[PBE+D3(BJ)] ordered MoSSe0.5Te0.5 [Cm, No. 8]: mean spacing of the layers = 6.274 Å
[LDA] Cu3Au-type ZrIr3: calculated band gap = 0.0 eV
[r²SCAN+rVV10] SnSSe [P3m1, No. 156]: calculated band gap = 0.8 eV [observed: SnSSe (alloy, P-3m1): band gap = 1.59 eV (nanostructure, diffuse reflectance)]
[PBEsol] C49 titanium disilicide(001) surface, film thickness 7.2 Å: surface energy = 1.9 J/m2